{"compound": "dibismuth trimolybdenum dodecaoxide", "space_group": "P2_1/c", "method": "PBEsol", "lattice constant a [Å]": 7.693, "lattice constant b [Å]": 11.350, "lattice constant c [Å]": 11.885, "cell angle β [degrees]": 114.56}
{"compound": "dwornikite (NiSO4·H2O)", "method": "PBE+D3", "remark": "D3 may have made this false", "lattice constant a [Å]": 6.740, "lattice constant b [Å]": 7.727, "lattice constant c [Å]": 7.432, "cell angle β [degrees]": 117.05, "measured": "a = 6.829, b = 7.605, c = 7.463 Å (monoclinic kieserite type (alpha), single crystal, 293 K, C2/c setting, single-crystal XRD, on the paper's own axes)"}
{"compound": "CeRu2Si2", "space_group": "I4/mmm", "method": "vdW-DF2", "lattice constant a [Å]": 4.317, "lattice constant c [Å]": 9.995, "measured": "a = 4.197, c = 9.797 Å (body-centred tetragonal ThCr2Si2 type, diffraction)"}
{"compound": "NiCO3", "space_group": "R-3c", "method": "revPBE", "lattice constant a [Å]": 4.673, "lattice constant c [Å]": 15.151, "measured": "a = 4.598, c = 14.723 Å (calcite type, 299 K, X-ray diffraction)"}
{"compound": "CaTe2O5", "space_group": "P21/c", "method": "LDA", "lattice constant a [Å]": 9.199, "lattice constant b [Å]": 5.546, "lattice constant c [Å]": 10.874, "cell angle β [degrees]": 115.14}
{"compound": "1:2 ordered perovskite barium magnesium tantalum oxide", "method": "revTPSS", "lattice constant a [Å]": 5.780, "lattice constant c [Å]": 7.102, "measured": "a = 5.773, c = 7.094 Å (hexagonal perovskite, B-site ordered, ceramic, powder XRD)"}
{"compound": "calcium subnitride", "space_group": "R-3m", "method": "LDA", "lattice constant a [Å]": 3.507, "lattice constant c [Å]": 18.766, "measured": "a = 3.638 Å (anti-CdCl2 type)"}
{"compound": "fluorite-type LuH2", "space_group": "Fm-3m", "method": "rev-vdW-DF2", "lattice constant a [Å]": 4.994, "measured": "a = 5.033 Å (cubic fluorite-type, powder)"}
{"compound": "stibnite diantimony trisulfide", "method": "r²SCAN+rVV10", "lattice constant a [Å]": 11.479, "lattice constant b [Å]": 3.842, "lattice constant c [Å]": 11.214, "measured": "a = 11.284, b = 3.822, c = 11.203 Å (diffraction, on the paper's own axes)"}
{"compound": "CrB-type scandium monosilicide", "method": "BEEF-vdW", "lattice constant a [Å]": 3.984, "lattice constant b [Å]": 9.879, "lattice constant c [Å]": 3.658, "measured": "a = 3.988, b = 9.882, c = 3.659 Å (powder, experimental cell quoted from ICSD 42946, on the paper's own axes)"}
{"compound": "L12 FePd3", "method": "r²SCAN+D4", "lattice constant a [Å]": 3.851, "measured": "a = 3.851 Å (cP4, L1_2 type)"}
{"compound": "omeiite (OsAs2)", "method": "rev-vdW-DF2", "lattice constant a [Å]": 5.453, "lattice constant b [Å]": 6.232, "lattice constant c [Å]": 3.039, "measured": "a = 5.412, b = 6.19, c = 3.013 Å (diffraction, on the paper's own axes)"}
{"compound": "zinc chromite", "space_group": "Fd-3m", "method": "r²SCAN+D3", "lattice constant a [Å]": 8.294, "measured": "a = 8.327 Å (spinel, X-ray diffraction)"}
{"compound": "zinc-blende ZnSe", "space_group": "F-43m", "method": "vdW-DF-cx", "lattice constant a [Å]": 5.662, "measured": "a = 5.66 Å (cF8)"}
{"compound": "brown phase BaNd2CuO5", "method": "HSE06", "lattice constant a [Å]": 6.709, "lattice constant c [Å]": 5.823, "measured": "a = 6.703, c = 5.819 Å (diffraction)"}
{"compound": "Al2SiO4(OH)2", "space_group": "Pnma", "method": "r²SCAN", "lattice constant a [Å]": 8.952, "lattice constant b [Å]": 8.521, "lattice constant c [Å]": 4.668}